Q: What does vdW-DF2 give for smithsonite (ZnCO3)?
A: The shear modulus (isotropic average) is 45.3 GPa, the isotropic modulus of elasticity E is 119 GPa, the polycrystalline Poisson's ratio ν is 0.316, the C11 is 211 GPa, the C12 is 97.7 GPa and the C13 is 64.5 GPa.

Task: estimate the r2SCAN+rVV10 result for cubic NdB6 in Pm-3m, no. 221.
Answer: shear modulus (isotropic average) 120 GPa, isotropic modulus of elasticity E 296 GPa, polycrystalline Poisson's ratio ν 0.232, C11 490 GPa, C12 30.4 GPa and C13 30.4 GPa
Experiment gives it a C11 of 469 GPa (single crystal, 200 K, ultrasonic) and a C12 of 73 GPa (single crystal, 200 K, ultrasonic).

Q: What does rVV10 give for L12 Ni3Si?
A: The shear modulus (isotropic average) is 101 GPa, the isotropic modulus of elasticity E is 262 GPa, the polycrystalline Poisson's ratio ν is 0.293, the C11 is 305 GPa, the C12 is 164 GPa and the C13 is 164 GPa.
In the lab, it shows a Young's modulus of 139.3 GPa.

Task: estimate the PBE+U result for half-Heusler TiCoSb.
Answer: shear modulus (isotropic average) 76.7 GPa, isotropic modulus of elasticity E 195 GPa, polycrystalline Poisson's ratio ν 0.273, C11 260 GPa, C12 84.5 GPa and C13 84.5 GPa
As measured, it has a Young's modulus of 196 GPa (half-Heusler, polycrystal, PEM).

Q: What does r2SCAN+D4 give for zinc-blende HgSe?
A: The shear modulus (isotropic average) is 13.2 GPa, the isotropic modulus of elasticity E is 36.6 GPa, the polycrystalline Poisson's ratio ν is 0.382, the C11 is 60.9 GPa, the C12 is 47.4 GPa and the C13 is 47.4 GPa.
Experimentally, HgSe (F-43m) has a shear modulus of 14.8 GPa (isotropic average of measured elastic constants), a Poisson's ratio of 0.361 (isotropic average of measured elastic constants), a C11 of 62.2 GPa (zinc blende, 292 K, ultrasound) and a C12 of 51.9 GPa.

Task: estimate the r2SCAN+D4 result for rock-salt PbSe in Fm-3m.
Answer: shear modulus (isotropic average) 30.3 GPa, isotropic modulus of elasticity E 76.1 GPa, polycrystalline Poisson's ratio ν 0.257, C11 133 GPa, C12 11.5 GPa and C13 11.5 GPa
When it is measured, the shear modulus is 25.3 GPa (300 K, from measured sound speeds, ultrasonic pulse-echo), the Young's modulus is 64.8 GPa, the Poisson's ratio is 0.28, the C11 is 117.8 GPa (cubic, single crystal, 298 K) and the C12 is 19.3 GPa (rock salt, 298 K).

Task: estimate the HSE06+D3 result for hcp Re in P63/mmc.
Answer: shear modulus (isotropic average) 212 GPa, isotropic modulus of elasticity E 547 GPa, polycrystalline Poisson's ratio ν 0.289, C11 752 GPa, C12 307 GPa and C13 239 GPa
When it is measured, the shear modulus is 179 GPa (hcp, 298 K), the Young's modulus is 462 GPa (298 K), the Poisson's ratio is 0.29 (hcp, 298 K), the C11 is 618.2 GPa (hexagonal, single crystal, 298 K), the C12 is 270 GPa (single crystal, 298 K, adiabatic) and the C13 is 206 GPa (single crystal, 298 K).

Q: What does RPBE give for double hexagonal close-packed La?
A: The shear modulus (isotropic average) is 14.5 GPa, the isotropic modulus of elasticity E is 36.0 GPa, the polycrystalline Poisson's ratio ν is 0.243, the C11 is 44.1 GPa, the C12 is 16.1 GPa and the C13 is 10.6 GPa.
Measurements on La (P63/mmc) find a shear modulus of 14.9 GPa (dhcp), a Young's modulus of 38 GPa (dhcp) and a Poisson's ratio of 0.288 (A3 (hexagonal)).